At the hybrid DFT (HSE06) level, Cu substituting for Mn in MnFe4 in R-3m, #166 (1/7 substitution) shows a density of states within about 0.4 eV of the Fermi level of 0.392 states/eV per atom, a spin polarisation near the Fermi level of -57.56 %, a net spin moment of the cell of 97.94 μB and a largest spin moment on one atom of 3.552 μB.

According to DFT (r2SCAN), PuIr2 in Fd-3m has a density of states within about 0.4 eV of the Fermi level of 1.564 states/eV per atom, a spin polarisation near the Fermi level of 68.80 % and a largest spin moment on one atom of 5.024 μB.

At the DFT (r2SCAN) level, Au substituting for Cu in ZrCo4Cu in F-43m (1 in 4) shows a density of states within about 0.4 eV of the Fermi level of 0.928 states/eV per atom, a spin polarisation near the Fermi level of -56.55 %, a net spin moment of the cell of 22.98 μB and a largest spin moment on one atom of 1.723 μB.

According to DFT (r2SCAN), a neutral H interstitial in CaAu2 in Imma (24-atom cell) has a density of states within about 0.4 eV of the Fermi level of 0.310 states/eV per atom.

At the HLE17 level, substitutional W in Au (1/27 substitution) shows a density of states within about 0.4 eV of the Fermi level of 0.439 states/eV per atom.

As measured, FePd3 (AuCu3 type, Pm-3m) has an ordered moment of 2.73 μB (for Fe, literature value, atomic order possibly incomplete). According to DFT (r2SCAN), FePd3 in P6_3/mmc, #194 has a density of states within about 0.4 eV of the Fermi level of 0.650 states/eV per atom, a spin polarisation near the Fermi level of -39.95 % and a largest spin moment on one atom of 3.568 μB.

At the optB88-vdW level, Al substituting for Mg in MgV2O4 in Imma, #74 (1/4 substitution) shows a density of states within about 0.4 eV of the Fermi level of 0.388 states/eV per atom, a spin polarisation near the Fermi level of 92.93 %, a net spin moment of the cell of 16.99 μB and a largest spin moment on one atom of 2.071 μB.

According to DFT (r2SCAN), substitutional Ga in α-Co in P6_3/mmc, #194 (1/36 substitution) has a density of states within about 0.4 eV of the Fermi level of 0.846 states/eV per atom, a spin polarisation near the Fermi level of -66.67 % and a largest spin moment on one atom of 1.847 μB.

At the hybrid DFT (HSE06) level, Ta2Pt9Al in P4/mmm shows a density of states within about 0.4 eV of the Fermi level of 0.470 states/eV per atom.

According to DFT (r2SCAN), a neutral missing C atom (next to 3 Hf and 3 Mo) in Hf3MoC2Si2 in P3m1, #156 (supercell size: 32 atoms) has a density of states within about 0.4 eV of the Fermi level of 0.336 states/eV per atom.

At the HISS level, Y6Ag4AlGa in C2/m, #12 shows a density of states within about 0.4 eV of the Fermi level of 0.550 states/eV per atom and an energy of mixing from Y3Ag2Al and Y3Ag2Ga in the P-3m1 structure of -0.139 meV/atom.

At the DFT (LDA) level, Y3Ta6ON11 in Amm2, #38 (near configuration) shows a density of states within about 0.4 eV of the Fermi level of 0.196 states/eV per atom.

At the OFR2 level, neutral interstitial B in Mg8In in I4/mmm, #139 (supercell size: 27 atoms) shows a density of states within about 0.4 eV of the Fermi level of 0.367 states/eV per atom.

According to SG4, a neutral Y antisite on the Zn site in YScZnIn in F-43m, #216 (supercell size: 32 atoms) has a density of states within about 0.4 eV of the Fermi level of 0.890 states/eV per atom.

According to DFT (r2SCAN), Pd substituting for Ni (site 1 of 2) in HfTaNi6 in P-6m2, #187 (1/18 substitution) has a density of states within about 0.4 eV of the Fermi level of 0.432 states/eV per atom.

According to rev-vdW-DF2, a neutral missing Y atom in YTaAl in P4/nmm, #129 (supercell size: 24 atoms) has a density of states within about 0.4 eV of the Fermi level of 0.940 states/eV per atom.

According to r2SCAN+SOC, Sr6Ag6Zn15Ga in P1 has a density of states within about 0.4 eV of the Fermi level of 0.429 states/eV per atom.

When Ni0.5Pt0.5 (alloy, Fm-3m) is measured, the ordered moment is 0.28 μB (for Ni, magnetic diffuse neutron scattering). According to DFT (r2SCAN), NiPt in P2/m has a density of states within about 0.4 eV of the Fermi level of 0.897 states/eV per atom, a spin polarisation near the Fermi level of -49.46 % and a largest spin moment on one atom of 0.974 μB.

At the DFT (r2SCAN) level, CsNaCd2Sb2 in P-3m1, #164 shows a density of states within about 0.4 eV of the Fermi level of 0.110 states/eV per atom.

At the LDA (VWN) level, Ca2ZnNSb in P4/mmm, #123 shows a density of states within about 0.4 eV of the Fermi level of 0.123 states/eV per atom.

At the DFT (r2SCAN) level, a 2D sheet of TaSnSSe3 shows a density of states within about 0.4 eV of the Fermi level of 0.315 states/eV per atom.

According to DFT (r2SCAN), a neutral missing Ga atom in VIrCoGa in F-43m, #216 (supercell size: 32 atoms) has a density of states within about 0.4 eV of the Fermi level of 0.444 states/eV per atom, a spin polarisation near the Fermi level of 69.21 %, a net spin moment of the cell of 13.04 μB and a largest spin moment on one atom of 1.554 μB.

According to r2SCAN+D3(BJ), a neutral missing C atom in Ti2CF2 MXene (supercell size: 35 atoms) has a density of states within about 0.4 eV of the Fermi level of 0.434 states/eV per atom.

According to N12, Cs2LaRuO6 in I4/mmm, #139 has a density of states within about 0.4 eV of the Fermi level of 0.582 states/eV per atom.

According to HSEsol, Nb substituting for U in Ba2UCoO6 in Fm-3m, #225 (1/4 substitution) (remark: doubtful) has a density of states within about 0.4 eV of the Fermi level of 0.249 states/eV per atom and a spin polarisation near the Fermi level of -100 %.

At the HSE12s level, a neutral Ga vacancy (6-fold site) in Sr3Ni3Ga4 in R3m (30-atom cell) (remark: doubtful: the average over energy may be far from the value at the Fermi level itself, and can even change the other way) shows a density of states within about 0.4 eV of the Fermi level of 0.407 states/eV per atom.

According to r2SCAN+rVV10, Co substituting for Sn in hexagonal Ni3Sn (1/6 substitution) has a density of states within about 0.4 eV of the Fermi level of 0.872 states/eV per atom, a spin polarisation near the Fermi level of -35.25 %, a net spin moment of the cell of 5.387 μB and a largest spin moment on one atom of 2.213 μB.

At the DFT-PBEsol level, a neutral missing Ru atom (3-fold site) in TaRuB in Pmma, #51 (supercell size: 36 atoms) shows a density of states within about 0.4 eV of the Fermi level of 0.456 states/eV per atom.

At the hybrid DFT (HSE06) level, BaAg7Zn5 in Cm, #8 shows a density of states within about 0.4 eV of the Fermi level of 0.321 states/eV per atom.

At the DFT (r2SCAN) level, a neutral missing La atom in LaRhSb2 in C2/m, #12 (supercell size: 32 atoms) shows a density of states within about 0.4 eV of the Fermi level of 0.646 states/eV per atom.

At the r2SCAN+rVV10 level, W substituting for Pt in Cu3Au-type PtCu3 (1/8 substitution) (remark: doubtful: the average over energy may be far from the value at the Fermi level itself, and can even change the other way) shows a density of states within about 0.4 eV of the Fermi level of 0.466 states/eV per atom.

According to SOGGA, a neutral missing W atom in a sheet of NbWS2Te2 (supercell size: 36 atoms) has a density of states within about 0.4 eV of the Fermi level of 0.457 states/eV per atom.